Calculated properties

When tetragonal zinc(II) fluoride is calculated with HSE06@PBE, the computed direct gap E_g,dir is 6.100 eV. Experimentally, it has a band gap of 7.0 eV.
When CaCN2 (R-3m) (at 5 GPa) is calculated with HSE06@PBE, the computed direct gap E_g,dir is 5.753 eV.
When zinc-blende gallium monophosphide is calculated with DFT (PBE), the computed direct gap E_g,dir is 1.897 eV. Measurements on it find a smallest direct gap of 2.78 eV (E0 end point of the alloy series).
When hexagonal diamond elemental silicon (+3% biaxial strain in the (0001) plane, other dimensions held) is calculated with HSE06@PBE, the computed direct gap E_g,dir is 1.179 eV. In the lab, unstrained Si (Fd-3m) shows a smallest direct gap of 3.48 eV.